First-principles data

tetragonal Sr₄PBiO (I4mm) | DFT-r2SCAN (remark: doubtful) | harmonic mean of the directional hole effective masses 0.359 m_0
orthorhombic Ag₂FeSnS₄ (Fmm2), biaxial ε_∥ = -1%, (001) plane | DFT-PBEsol | volume 21.7 Å³/atom [measured: unstrained Ag2FeSnS4 (I-42m): volume = 22.57 Å³/atom (diffraction)]
monoclinic Pd₈AuGe₂ (C2/m) | DFT-r2SCAN | theoretical bandgap 0.00 eV
rhombohedral KScSSe (R3m) | DFT-PBEsol | G_H 30.56 GPa | Hill-averaged Young's modulus 75.74 GPa | C11 94.06 GPa | C12 26.31 GPa | C13 27.15 GPa
tetragonal La₂NiGa₁₀ (I4/mmm), biaxial ε_∥ = +3%, (100) plane | WC | DOS within ~0.4 eV of E_F 0.296 states/eV per atom
hexagonal CrWB₄ (P6/mmm) | HSEsol | DOS within ~0.4 eV of E_F 0.243 states/eV per atom | DOS spin polarization near E_F 11.63 % | maximum site-projected spin moment 2.494 Bohr magnetons
monoclinic RhLiZnGa (Pm), uniaxial strain ε = +1.5% along [001] | DFT-PBEsol | DOS within ~0.2 eV of E_F 0.284 states/eV per atom | energy difference ΔE with respect to the unstrained lattice 1.162 meV atom⁻¹ | uniaxial stress (+ tensile, − compressive) 2.011 GPa
monoclinic Zr₄Mo₄SiGe₃ (Pm) | vdW-DF2 (remark: doubtful: it includes the strain energy of another functional's geometry) | formation energy -0.39 eV atom⁻¹
rhombohedral Fe₄ZnGa₃ (R-3m) | PET-OMat-S (machine-learned potential) | volume 12.0 Å³/atom
rhombohedral CrV₂NbN₄ (R3m) | MACE-MPA-0 (machine-learned potential) | B_0 245 GPa
orthorhombic InGaAs₂ (Pmm2) | DFT-r2SCAN (remark: doubtful) | average band velocity magnitude at E_F 10.70 10⁵ m/s
tetragonal LaCu₂Ga₂ (P4/nmm), at the lattice parameters of LaIr₂Ga₂ | vdW-DF2 | theoretical bandgap 0.00 eV
tetragonal HfTi₂Zn₃ (P4/mmm) | PET-OMat-S (machine-learned potential) | formation energy -0.20 eV atom⁻¹
DyHO2 (P21/m) | DFT-HSE06 (remark: doubtful) | theoretical bandgap 5.11 eV
trigonal AgCu₃Al₆ (P3m1) | LAK | formation energy -0.04 eV atom⁻¹
triclinic C₉H₅N (P-1), 1 GPa | rVV10 (remark: doubtful) | electron effective mass m* 2.36 m_0
tetragonal Ti₃Ni₄ (I4/mmm) | GAM | volume 13.3 Å³/atom [measured: Ti3Ni4 (R-3): volume = 13.23 Å³/atom (diffraction)]
trigonal Ta₃Mo₂CN₄ (P3m1) | DFT-PBEsol | volume 10.4 Å³/atom
PdAs2O6 (P-31m), -0.5% biaxial strain in the (10-10) plane | optB88-vdW | DOS within ~0.2 eV of E_F 0.439 states/eV per atom
rhombohedral La₃Fe₂Co₆Ni (R-3m) | DFT-r2SCAN | mass density 8.203 g/cc | average nearest-neighbor distance 2.542 Å | a 5.136 Å | c-axis length 25.00 Å | La-site bond distance averaged over the first neighbor shell 3.154 Å
orthorhombic TaRu₃ (Pmm2) | MS-PBEl | formation energy -0.11 eV atom⁻¹
NbCrN (P4/nmm) | DFT-HSE06 | DOS within ~0.2 eV of E_F 0.295 states/eV per atom | G_H 195.5 GPa | Hill-averaged Young's modulus 486.7 GPa | C11 637.2 GPa | C12 261.6 GPa | C13 144.7 GPa
Mn2Ti3GaS8 (R-3m) | MACE-MPA-0 (machine-learned potential) (remark: not the ground state) | volume 19.0 Å³/atom
Zn3Se2Te (I-4m2), +2% uniaxial strain along [100] | DFT-PBEsol | volume 24.4 Å³/atom
trigonal MoAl₅ (P321) | DFT (LDA) (remark: doubtful: it includes the strain energy of another functional's geometry) | formation energy -0.24 eV atom⁻¹
LuScRh2Te2 (P-4m2) | DFT-r2SCAN | volume 21.4 Å³/atom
tetragonal MnCdNi₂ (I4/mmm) | DFT (LDA) | formation energy 0.12 eV atom⁻¹
tetragonal FeAlGe (I4mm) | DFT-HSE06 | DOS within ~0.2 eV of E_F 0.132 states/eV per atom | DOS spin polarization near E_F 96.86 % | maximum site-projected spin moment 1.542 Bohr magnetons
rhombohedral Mg₂Cd₂ZnSe₅ (R3m) | DFT-PBEsol | volume 20.8 Å³/atom
Zr2SiC (P63/mmc), +1% biaxial strain in the (0001) plane, other dimensions held | DFT-r2SCAN | average nearest-neighbor distance 2.460 Å | minimum distance from C to its nearest neighbors 2.327 Å | largest C–ligand distance in the first coordination shell 2.327 Å
orthorhombic Co₄Al₃Ge (Pmmm), ε = -3% along [001], all other strain components zero | PET-OMat-S (machine-learned potential) | energy difference ΔE with respect to the unstrained lattice 10.32 meV atom⁻¹ | uniaxial stress (+ tensile, − compressive) -9.756 GPa
α-germanium(II) selenide (Pnma), uniaxial strain ε = -0.75% along [010] | TM | harmonic mean of the directional hole effective masses 1.064 m_0